rock-salt InN (space group Fm-3m), -1.6% biaxial strain in the (001) plane | WC | volume: 12.6 Å³/atom [measured: unstrained InN (P63mc): volume 15.39 Å³/atom (diffraction)]
OsSb6O12 (space group R-3, No. 148) | r2SCAN+D3(BJ) (remark: doubtful: two programs disagree under rev-vdW-DF2) | volume: 14.9 Å³/atom
LuMn2Sn2 (space group I4/mmm) | MACE-MPA-0 (machine-learned potential) (remark: not the ground state) | volume: 20.3 Å³/atom
RuAuNi4Si6 (space group Pmm2, No. 25) | WC | volume: 12.5 Å³/atom
WAlO4 (space group Immm), at 5 GPa | DFT (PBEsol) | volume: 10.0 Å³/atom [measured: WAlO4 (C2/m) at ambient pressure: volume 9.78 Å³/atom (diffraction)]
InTaO4 (space group Cmcm, No. 63), biaxially strained by -0.8% in the (001) plane | optB88-vdW | volume: 15.0 Å³/atom [measured: unstrained InTaO4 (P2/c): volume 11.98 Å³/atom (diffraction)]
SrWAs3 (space group C2/m, No. 12) | r2SCAN meta-GGA | volume: 27.3 Å³/atom
La4Ir3Si (space group Pmm2, No. 25), under an applied pressure of 3 GPa | PET-OMAD-S (machine-learned potential) | volume: 23.3 Å³/atom